Fr₅HCl₄ in No. 87
functional: GGA-PBEsol
volume per atom: 41.8 Å^3/atom

K₂GeAs₂ in No. 72
functional: MACE-MPA-0+D3(BJ) (machine-learned potential)
volume per atom: 29.9 Å^3/atom
experiment: volume = 30.58 Å³/atom (diffraction)

LuWO₄ in No. 13
functional: HSE
volume per atom: 11.9 Å^3/atom

Nb₂PtAl₃ in No. 194
functional: OFR2
volume per atom: 15.4 Å^3/atom